Computed values

Ir2CuP2Cl [No. 139] by DFT-r2SCAN => mean atomic volume 18 Å³ per atom
V2O5·H2O [No. 1] by r²SCAN+D4 => mean atomic volume 10 Å³ per atom
Ca12Si3O16(OH)4 [P-4] by DFT-PBEsol => mean atomic volume 12 Å³ per atom
La3NTe [Cmcm] by r²SCAN+rVV10 => mean atomic volume 27 Å³ per atom
V28O43 [P2] by DFT-r2SCAN => mean atomic volume 10 Å³ per atom
TiGe23N32 [No. 215] by r²SCANh => mean atomic volume 10 Å³ per atom
Li2PbTeO6 [R-3] by r²SCAN+rVV10 => mean atomic volume 12 Å³ per atom
MgCoCrO4 [No. 91] by DFT-r2SCAN => mean atomic volume 10 Å³ per atom
Li6BaCd2O6 [No. 148] by DFT-PBEsol => mean atomic volume 11 Å³ per atom
Eu2BiO [No. 140] by r²SCAN+rVV10 => mean atomic volume 26 Å³ per atom
CaHfN2 [No. 186] by DFT-r2SCAN => mean atomic volume 13 Å³ per atom
Ir8Pd3Hg3CdGa3Al6 [No. 99] by DFT-r2SCAN => mean atomic volume 16 Å³ per atom
LuZrSn [P4/nmm] by DFT-r2SCAN => mean atomic volume 25 Å³ per atom
Ti3IrO [Cmcm] by DFT-r2SCAN => mean atomic volume 13 Å³ per atom
CaGe38TcTe8Se32 [No. 1] by DFT-r2SCAN => mean atomic volume 26 Å³ per atom
WSb2O6 [No. 1] by r²SCANh => mean atomic volume 14 Å³ per atom; vs measured: WSb2O6 (P-1): volume 14.04 Å³/atom (295 K, diffraction)
TlB4O6 [No. 148] by DFT-r2SCAN => mean atomic volume 12 Å³ per atom
CoTiN2 [No. 122] by DFT-r2SCAN => mean atomic volume 11 Å³ per atom
Cs2Ag2TeS [No. 51] by HSE06+D3 => mean atomic volume 29 Å³ per atom
TaNCl2 [No. 12] by r²SCAN+rVV10 => mean atomic volume 21 Å³ per atom
Hf11Ge2N10 [No. 164] by DFT-r2SCAN => mean atomic volume 13 Å³ per atom
Sc2Ti6C7 [No. 12] by DFT-r2SCAN => mean atomic volume 11 Å³ per atom
K2RuH6 [Fm-3m] by r²SCAN+rVV10 => mean atomic volume 15 Å³ per atom
Ba2CuRuO6 [P4/mmm] by DFT-r2SCAN => mean atomic volume 13 Å³ per atom